Calculated properties

1. GeSb2S4 (R3m), substitutional Sn impurity at the Sb site (Sn_Sb) (site 1 of 2), 1 out of 8: DFT (LDA) calculated largest gap near E_F 0.207 eV, calculated E_gap (HOMO-LUMO) 0.000 eV
2. GeSi2O6 (C2), substitutional Ga impurity at the Si site (Ga_Si), 1 out of 8: DFT-HSE06 calculated largest gap near E_F 5.339 eV, calculated E_gap (HOMO-LUMO) 0.350 eV, total magnetization of the cell 1 Bohr magnetons, max. atomic spin moment m_s 0.242 Bohr magnetons
3. BST 50/50 (Pm), substitutional vanadium impurity at the Ti site (site 2 of 2), V doping level: 25%: DFT-HSE06 calculated largest gap near E_F 2.082 eV, calculated E_gap (HOMO-LUMO) 0.000 eV; vs lab value: Ba0.5Sr0.5TiO3 (alloy, Pm-3m): optical gap = 3.2 eV (film, spin-coated at 8000 rpm on Si, annealed at 850 C, Tauc plot from reflectance)
4. hafnium zirconate (P2_1), neutral Hf-on-Zr antisite defect (Hf_Zr), supercell of 24 atoms: DFT-PBE calculated largest gap near E_F 4.116 eV, calculated E_gap (HOMO-LUMO) 4.116 eV
5. Mo3WSe8 (Pmm2): DFT (LDA) calculated largest gap near E_F 0.831 eV, calculated E_gap (HOMO-LUMO) 0.831 eV
6. In3P2As (P3m1): DFT-HSE06 calculated largest gap near E_F 0.972 eV, calculated E_gap (HOMO-LUMO) 0.972 eV
7. otavite (CdCO3) (R-3c): DFT-HSE06 calculated largest gap near E_F 4.723 eV, calculated E_gap (HOMO-LUMO) 4.723 eV
8. GeSi5N8 (R-3m): DFT-PBEsol calculated largest gap near E_F 2.373 eV, calculated E_gap (HOMO-LUMO) 2.373 eV
9. Sn2GeSiO8 (Cmm2), neutral interstitial Li (Li_i), supercell of 24 atoms: DFT-PBEsol calculated largest gap near E_F 1.677 eV, calculated E_gap (HOMO-LUMO) 0.000 eV
10. TiSrLiH6 (F-43m), substitutional Cd impurity at the Li site (Cd_Li), 1 out of 4: HSEsol (remark: doubtful) calculated largest gap near E_F 1.305 eV
11. Hg4TiGeSe8 (C2), neutral Se vacancy (site 3 of 4), 28-atom cell: HSE03 calculated largest gap near E_F 1.552 eV, calculated E_gap (HOMO-LUMO) 1.552 eV
12. GeSi7 (P3m1): DFT (LDA) calculated largest gap near E_F 0.355 eV, calculated E_gap (HOMO-LUMO) 0.355 eV
13. Al5InN6 (Cm): BLYP calculated largest gap near E_F 3.000 eV, calculated E_gap (HOMO-LUMO) 3.000 eV
14. Al2PSb (P-4m2): DFT (LDA) calculated largest gap near E_F 0.562 eV, calculated E_gap (HOMO-LUMO) 0.562 eV
15. Sn4S7Se (P1), neutral S monovacancy (V_S) (site 3 of 7), supercell of 24 atoms: DFT (LDA) calculated largest gap near E_F 0.312 eV, calculated E_gap (HOMO-LUMO) 0.312 eV
16. Ga2TeSe (P3m1), neutral Se monovacancy (V_Se) (site 2 of 2), supercell of 32 atoms: HSE06@PBE calculated largest gap near E_F 0.398 eV, calculated E_gap (HOMO-LUMO) 0.398 eV; vs lab value: GaTe0.5Se0.5 (alloy, monoclinic, C2/m): band gap = 1.8 eV (nanostructure, photoluminescence)
17. AlInPAs (Pm): DFT-PBE calculated largest gap near E_F 0.960 eV, calculated E_gap (HOMO-LUMO) 0.960 eV
18. Ti2NbVO8 (P1), Pb substituting for Ti (site 2 of 2), 1 in 6: DFT-r2SCAN calculated largest gap near E_F 1.384 eV, calculated E_gap (HOMO-LUMO) 0.000 eV
19. h-magnesium monoxide (P6_3/mmc), neutral O monovacancy (V_O), supercell of 32 atoms: HSE06@PBE calculated largest gap near E_F 2.535 eV, calculated E_gap (HOMO-LUMO) 2.535 eV; vs lab value: undoped MgO (magnesia, Fm-3m): band gap = 7.8 eV
20. indium(II) telluride, isolated sheet: HSE03 calculated largest gap near E_F 1.811 eV, calculated E_gap (HOMO-LUMO) 1.811 eV
21. MoSSe, substitutional P impurity at the S site (P_S) in a sheet, P doping level: 8.33%: HSE06@PBE calculated largest gap near E_F 1.420 eV, calculated E_gap (HOMO-LUMO) 0.406 eV, total magnetization of the cell 1 Bohr magnetons, max. atomic spin moment m_s 0.145 Bohr magnetons
22. SiGe (R-3m), biaxial ε_∥ = -1% in (0001) ∥ {111}_cubic: DFT-PBEsol calculated largest gap near E_F 0.213 eV, calculated E_gap (HOMO-LUMO) 0.213 eV; vs lab value: Si0.5Ge0.5 (alloy, amorphous): optical gap = 1.43 eV (film, hydrogenated a-Si,Ge:H, about 50 at.% Ge, magnetron sputtered, Tauc plot)
23. low quartz (silicon(IV) oxide), neutral Si monovacancy (V_Si), supercell of 27 atoms: HSE06@PBE calculated largest gap near E_F 3.981 eV, calculated E_gap (HOMO-LUMO) 0.987 eV, total magnetization of the cell 4 Bohr magnetons, max. atomic spin moment m_s 0.583 Bohr magnetons; vs lab value: undoped SiO2 (α-quartz, P3121): band gap = 8.9 eV
24. lithium aluminum disulfide (P3m1), neutral Al monovacancy (V_Al), supercell of 36 atoms: WC calculated largest gap near E_F 1.407 eV, calculated E_gap (HOMO-LUMO) 0.488 eV